| Crystal | Symmetry | System | Method | Remark | Result | experimental value |
|---|---|---|---|---|---|---|
| beta-GaS | - | ε_biax = +3% in the (0001) plane, all other strains zero | r2SCAN+D3(BJ) | without LO-TO splitting | highest optical phonon frequency at Γ 346 cm^-1 | unstrained GaS (layered hexagonal, P63/mmc): highest zone-centre phonon 359 cm⁻¹ (Raman spectroscopy) |
| IrTe2 | P-3m1 | +1.5% biaxial strain in the (11-20) plane | r2SCAN+D3(BJ) | - | average DOS within approximately ±0.2 eV of the Fermi level 0.548 states/eV per atom; average band velocity magnitude at E_F 5.723 10⁵ m/s; energy difference ΔE with respect to the unstrained lattice 2.406 meV/atom; average in-plane stress (σ_xx + σ_yy)/2 (tensile > 0) 1.126 GPa | - |
| CdZnSe2 | Pmc21 | - | PBE+D3(BJ) | - | calculated band gap 0.72 eV | CdZnSe2 (alloy, F-43m): band gap 2.1 eV (experimental value quoted from Adachi's 2009 compilation) |
| AlGa5As6 | No. 156 | (0001) biaxial strain, ε = -1.2% | DFT-PBEsol | - | directionally averaged hole effective mass (harmonic mean) 0.103 m0; energy difference ΔE with respect to the unstrained lattice 3.621 meV/atom; average in-plane stress (σ_xx + σ_yy)/2 (tensile > 0) -2.041 GPa | - |